Compound & Symmetry & Case & expt. & Method & Remark & Result \\
\hline
rhombohedral ZnSe & R3m & using the ZnS cell parameters & unstrained ZnSe (F-43m): electronic permittivity = 5.7; unstrained ZnSe (phase not stated): refractive index = 2.66 (single crystal, at 550 nm, cubic) & r2SCAN meta-GGA & - & lowest optical-branch frequency at the BZ center (negative for an imaginary mode) 30.85 cm-1; mean clamped-ion dielectric constant 6.289; mean long-wavelength refractive index 2.508; optical anisotropy Δn (n$_{e}$ − n$_{o}$) 0.021 \\
rhombohedral ordered Cd$_{0.8}$Zn$_{0.2}$S$_{0.8}$Se$_{0.2}$ & R3m & - & - & HSE06 hybrid DFT & - & calculated E$_{gap}$ 2.13 eV \\
tetragonal BaMoO$_{4}$ & I4$_{1}$/amd & - & BaMoO4 (I41/a): volume = 16.67 Å³/atom (298 K, diffraction) & DFT (PBEsol) & - & volume per atom 18.7 Å³ per atom \\
tetragonal VFe$_{2}$Rh & I4/mmm & - & - & DFT (PBEsol) & doubtful & volume per atom 11.7 Å³ per atom \\